Calculations on InGa3Al2P6 in C2 with DFT-r2SCAN yield an energy of formation of -0.6 eV per atom.
Calculations on Ge2SiC3 in Cm with DFT-PBE yield a shortest distance between two atoms of 1.572 Å.
With DFT-r2SCAN, we obtain for the (100) PdNiSi$_2$ surface in Pmn2$_1$, No. 31 (t$_{film}$ = 8.5 Å) a surface energy of 1.7 J/m².
Calculations on the (010) surface of Sc3InAlN5 in Imm2 (9.0 Å film) with DFT-r2SCAN yield an ionization potential of 4.1 eV.
With DFT-PBEsol, we obtain for InGa$_2$Al$_2$Sb$_5$ in R3m, No. 160 (remark: doubtful: the gap is so narrow that the bands may be crossed or inverted) a calculated band gap of 0.0 eV.
Calculations on a 2D form of Janus SnSSe in P3m1, No. 156 (2L) with HSE06@PBE yield a calculated smallest direct gap of 1.874 eV.
Calculations on a neutral Li vacancy (VLi) in Li$_2$S in Immm, No. 71 (Li-rich chemical potentials, 24 atoms per supercell, biaxial ε$_∥$ = +3.6% in (110)) with DFT-PBEsol (remark: doubtful: it includes the strain energy of another functional's geometry) yield a defect formation energy of 3.4 eV.
With optB88-vdW, we obtain for TaSi$_2$ in P3$_2$12, No. 153 a density of states within about 0.4 eV of the Fermi level of 0.298 states/eV per atom.
With DFT-PBEsol, we obtain for the (001) surface of CoF2 in P42/mnm (6.4 Å film) a net moment of 1.0 μB per atom.
Calculations on LaAu2Si2 in I4/mmm with AM05 yield a calculated band gap of 0.0 eV.
Calculations on a neutral Si-on-Ge antisite (site 1 of 2) in SiGe5N8 in I-4 (28-atom cell, from the pure elements) with DFT-PBEsol yield a defect formation energy of -2.3 eV.
Calculations on a sheet of Sn3TeSe5 with HSE06@PBE (remark: doubtful) yield an ionization potential of 6.2 eV.
With DFT-r2SCAN, we obtain for Ti$_3$TaNb$_2$C$_6$ in P2/m, No. 10 a density of 7.518 g/cm³, a mean distance to the nearest neighbour of 2.178 Å, a lattice constant a of 5.396 Å, a lattice constant b of 3.120 Å, a lattice constant c of 7.640 Å and a β of the conventional cell of 90.08 °.
Calculations on CdZn3O4 in Cm with HSE06@PBE yield a calculated band gap of 1.9 eV. As measured, CdZn3O4 (alloy, P63mc) has a band gap of 2.46 eV (film, near-band-edge luminescence).
With DFT-PBE, we obtain for the (010) IrMoO$_5$ surface in Amm2, No. 38 (t$_{film}$ = 5.9 Å) a work function of 5.5 eV.
With DFT-r2SCAN, we obtain for the (11-20) surface of SnCdSeTe in R3m (6.4 Å film) an ionization potential of 5.0 eV.
Calculations on In substituting for Si in Ge7Si in R3 (1 in 4) with GFN1-xTB (tight binding) (remark: doubtful: the average over energy may be far from the value at the Fermi level itself, and can even change the other way) yield a density of states within about 0.4 eV of the Fermi level of 0.178 states/eV per atom.
Calculations on the (110) fcc Fe surface (t$_{film}$ = 4.9 Å) with EAM (force field) yield a surface energy of 2.4 J/m². Experimentally, Fe (γ, Fm-3m) has a mean surface energy of 2.1 J/m² (polycrystal).
Calculations on the (111) surface of VAg3 in Pm-3m (9.5 Å film) with DFT-PBE yield a work function of 4.3 eV.
Calculations on SiGe$_2$N$_4$ in I$\bar{4}$2d, No. 122 with DFT-r2SCAN (remark: doubtful: it includes the strain energy of another functional's geometry) yield an energy of mixing from Si3N4 and Ge3N4 in the I-43d structure of -4.108 meV/atom.
Calculations on the (100) surface of MgCdZnO3 in P21/m (11.0 Å film) with DFT-PBEsol yield a work function of 5.0 eV.
Calculations on a slab model of the (001) surface of CaCl$_2$ (≈10-Å-thick layer) with DFT-PBEsol yield a calculated band gap of 5.1 eV.
Calculations on HfTa2ZrNbC5 in Imm2 with DFT-PBEsol yield a volume of 12 Å³ per atom.
Calculations on VSe in P6$_3$/mmc, No. 194 with DFT-PBEsol (remark: not the ground state) yield a density of states within about 0.4 eV of the Fermi level of 0.997 states/eV per atom, a spin polarisation near the Fermi level of 44.61 % and a largest spin moment on one atom of 1.761 μB.